- monoclinic Cs2BaCd2Se4 (space group C2/m), (010) face, thickness t = 6.7 Å: HSE computed minimum direct band gap 1.248 eV
- trigonal Hg2ZnSe3 (space group P3m1), (11-20) face, thickness t = 8.4 Å: HSE computed minimum direct band gap 1.656 eV
- tetragonal ordered Rb0.8K0.2F (space group I4/mmm), (100) face, thickness t = 7.9 Å: GGA-PBEsol computed minimum direct band gap 4.583 eV
- rhombohedral KNCO (space group R3m), (11-20) face, thickness t = 6.2 Å: HISS computed minimum direct band gap 6.028 eV
- vacancy-ordered double perovskite Rb2PdBr6, (110) face, thickness t = 3.6 Å: HSE computed minimum direct band gap 2.235 eV
- tetragonal La2ReO5 (space group I4/m): GGA-PBEsol computed minimum direct band gap 1.008 eV
- trigonal PbI2 (space group P3m1), two-dimensional crystal, 3 layers thick: HSE12 computed minimum direct band gap 3.322 eV [experimental value: PbI2 (R-3m): band gap = 2.98 eV (film, 1 layer, scanning tunnelling spectroscopy)]
- wurtzite CdO (space group P6_3mc), (10-10) face, thickness t = 12.6 Å: HSE computed minimum direct band gap 1.278 eV [experimental value: CdO (Fm-3m): smallest direct gap = 2.22 eV (polycrystal, optical, degenerate n-type, annealed at 800 C, Burstein-shifted, photocurrent spectroscopy)]
- monoclinic CsLiCd3O4 (space group Cm), (010) face, thickness t = 7.5 Å: HSE computed minimum direct band gap 2.428 eV
- rhombohedral KTlI2 (space group R-3m), (11-20) face, thickness t = 4.9 Å: HSE computed minimum direct band gap 4.260 eV
- rhombohedral YSiO (space group R-3m), (11-20) face, thickness t = 7.5 Å: HSE computed minimum direct band gap 0.296 eV
- orthorhombic Ga2BN3 (space group Imm2), (100) face, thickness t = 8.8 Å: HSE12s computed minimum direct band gap 3.527 eV
- tetragonal RbAuC2 (space group P4/mmm), (110) face, thickness t = 12.6 Å: GGA-PBEsol computed minimum direct band gap 1.881 eV
- monoclinic HfSSe (space group C2/m), two-dimensional crystal, 3 layers thick: DFT-LDA computed minimum direct band gap 0.669 eV
- tetragonal SrAgBi (space group P4/nmm), (001) face, thickness t = 22.5 Å: TASK computed minimum direct band gap 0.347 eV
- rhombohedral Ge2Si7C (space group R3m), (11-20) face, thickness t = 3.7 Å: r²SCAN computed minimum direct band gap 0.346 eV
- tetragonal Y4ScAs5 (space group I4/m), (100) face, thickness t = 9.0 Å: HLE17 computed minimum direct band gap 0.655 eV
- orthorhombic Ba2CdP2 (space group Cmc2_1), (100) face, thickness t = 8.9 Å: GGA-PBEsol computed minimum direct band gap 0.695 eV
- tetragonal BaAl2S4 (space group I422), (100) face, thickness t = 11.5 Å: HSE computed minimum direct band gap 4.418 eV [experimental value: bulk BaAl2S4 (cubic, Pa-3): band gap = 4.1 eV]
- orthorhombic Hg2ZnS3 (space group Cmc2_1), (010) face, thickness t = 10.5 Å: HSE computed minimum direct band gap 1.789 eV
- orthorhombic KNaPdSe2 (space group Cmc2_1), (110) face, thickness t = 7.1 Å: HISS computed minimum direct band gap 1.433 eV
- orthorhombic CoGeTe (space group Pbca), (001) face, thickness t = 11.0 Å: WC computed minimum direct band gap 0.270 eV [experimental value: bulk CoGeTe (orthorhombic, Pbca): band gap = 0.6 eV (approximate)]
- monoclinic Sc4GeO8 (space group C2/m): HSE computed minimum direct band gap 5.428 eV
- orthorhombic CaBiO2I (space group Cmcm): HSE12 computed minimum direct band gap 4.446 eV
- SrCaSn (space group F-43m), (110) surface, 16.3 Å film: HSEsol computed minimum direct band gap 0.849 eV
- UO2F2 (space group R-3m), sheet, 4 layers: r²SCAN computed minimum direct band gap 2.743 eV
- monoclinic GeSi5 (space group P2/c), (001) face, 16.4 Å slab, dangling bonds saturated with H: sX-LDA (remark: doubtful: the cell's symmetry or starting geometry may have kept it from a lower structure) computed minimum direct band gap 1.084 eV
- monoclinic NbSe2Br2 (space group C2/m): HSE06+D3 computed minimum direct band gap 1.923 eV, directionally averaged hole effective mass (harmonic mean) 1.638 m0
- orthorhombic YInO3 (space group Pnma), (100) face, thickness t = 8.7 Å: r2SCAN+rVV10 computed minimum direct band gap 2.290 eV
- monoclinic MgSnGe2O6 (space group C2/c), (001) face, thickness t = 5.4 Å: HISS computed minimum direct band gap 5.174 eV
- monoclinic Be2Zn3SSe4 (space group Cm), (010) face, thickness t = 5.7 Å: GGA-PBEsol computed minimum direct band gap 2.205 eV
- orthorhombic Na3BrI2 (space group Immm), (010) face, thickness t = 9.4 Å: rSCAN computed minimum direct band gap 4.216 eV